Computed values

compound, symmetry, system, theory, remark, result, expt.
MnPd5Bi, P4/mmm, spins parallel, optB86b-vdW, -, maximum local spin moment 3.893 Bohr magnetons, -
Ta4V5, I4/mmm, -, SCAN, -, mean density of states in a window of roughly ±0.2 eV centred on EF 1.518 states/eV per atom, -
Rb2Sc2As2S, I4/mmm, -, PET-MAD-S 1.6 (machine-learned potential), -, E_f -1.23 eV/atom, -
Pb2SeS, P4/mmm, +3% shear strain between [001] and [110], OFR2, -, strain energy 1.406 meV/atom; shearing stress 0.551 GPa, -
ZrMoNi2Si4, P4mm, -, revTPSS, -, mean density of states in a window of roughly ±0.2 eV centred on EF 0.723 states/eV per atom, -
pyrite-type PtN2, -, -0.8% biaxial strain in the (001) plane, HISS, doubtful, harmonic mean of the directional hole effective masses 0.302 mₑ, -
γ′-Ni3Al, Pm-3m, +1.6% uniaxial strain along [111], DFT (LDA), -, net spin moment 0.12 μB per atom, "unstrained Ni3Al (L12, Pm-3m): saturation moment per atom = 0.0575 μB"
ScInO3, R-3, -, GW (G₀W₀@PBE), -, calculated minimum direct energy gap 4.547 eV, -
GeSi5, P-3m1, -, GW (G₀W₀@PBEsol), -, calculated minimum direct energy gap 1.650 eV, -
Ca2IrGaO6, C2/m, +0.75% biaxial strain in the (010) plane, hybrid DFT (HSE06), -, net spin moment 0.20 μB per atom, -
Sc3SiS2, Immm, -1% biaxial strain in the (001) plane, mBEEF, -, calculated electronic band gap 0.00 eV, -
RuCo3Al4, P4/mmm, -, DFT (LDA), -, E_f -0.68 eV/atom, -
KSnTe2, I4/mcm, -, DFT (r2SCAN), -, E_f -0.66 eV/atom, -
Cs2Cu2ZrTe4, C222, -0.75% biaxial strain in the (001) plane, hybrid DFT (HSE06), -, maximum distance from Zr to its first-shell neighbors 2.723 Å; out-of-plane strain normal to (001) 0.424 %, -
Hf2NbMo3, R-3m, -2% biaxial strain in the (0001) plane, hybrid DFT (HSE06), -, volume 17.8 Å3/atom, -
Ta2MoPd9, P4/mmm, +2.4% biaxial strain in the (001) plane, DFT (r2SCAN), -, calculated electronic band gap 0.00 eV, -
Co7Al2, P-3m1, spins ferromagnetic, DFT (r2SCAN), -, mean density of states in a window of roughly ±0.4 eV centred on EF 0.825 states/eV per atom; near-EF spin polarization -62.92 %; maximum local spin moment 2.062 Bohr magnetons, -
Ti2NbCo6Ni3, R3m, -0.5% biaxial strain in the (11-20) plane, PET-OMat-S (machine-learned potential), -, volume 11.7 Å3/atom, -
CaSrTi2O6, P4/mmm, -, DFT (r2SCAN), -, crystallographic density Dx 4.520 g/cm³; ⟨dNN⟩ 2.096 Å; lattice constant a 3.886 Å; cell parameter along the c axis 7.769 Å; mean bond length between the Ca site and its 12 nearest neighbours 2.728 Å, -
BaCo3Ni2, P6/mmm, -, hybrid DFT (HSE06), doubtful: the cell isn't fully relaxed, net spin moment 1.12 μB per atom, -
K3BSb2, C2/c, on the lattice of K3BAs2, DFT-PBEsol, -, harmonic mean of the directional hole effective masses 0.576 mₑ, -
Pd2AuAgSn4, P-3m1, "+1.5% uniaxial strain along [0001], other dimensions held", OFR2, doubtful, strain energy 1.677 meV/atom, -
Cu2InBi, Pmm2, -, DFT-PBEsol, -, E_f 0.25 eV/atom, -
2H-WSe2, -, -, r2SCAN+rVV10, -, lattice constant a 3.305 Å; cell parameter along the c axis 13.17 Å; crystallographic density Dx 9.110 g/cm³; ⟨dNN⟩ 2.534 Å; shortest Se–neighbor distance in the first coordination shell 2.534 Å; maximum distance from Se to its first-shell neighbors 2.534 Å, "a = 3.29, c = 12.95 Å (hexagonal), density = 9 g/cm³ (hexagonal)"
SiC, P-4m2, -1% biaxial strain in the (001) plane, DFT (LDA), -, volume 10.3 Å3/atom, unstrained SiC (R3m): volume = 10.33 Å³/atom (diffraction)
Ba2MoAgO6, C2/m, -, MACE-MPA-0 (machine-learned potential), -, softest optical mode frequency at q = 0 (negative if unstable) 17.71 cm-1, -
La3Ru2Si3, C2/m, -, DFT-PBEsol, -, softest optical mode frequency at q = 0 (negative if unstable) -52.23 cm-1, -
CoPd2, Cmcm, spins parallel, WC, -, volume 13.5 Å3/atom, -
Ba2Sr4N3H3, C2/m, +1.5% biaxial strain in the (010) plane, r2SCAN+rVV10, -, volume 20.8 Å3/atom, -
Ge4Se3Te, -, sheet, DFT-PBEsol, -, conduction band minimum below the vacuum level 3.44 eV, -
LaMn2Si2C, P4/mmm, no spin, TM, -, mean density of states in a window of roughly ±0.4 eV centred on EF 0.698 states/eV per atom, -
Ti5Fe4Rh, P4/mmm, -, optB88-vdW, -, net spin moment 0.06 μB per atom, -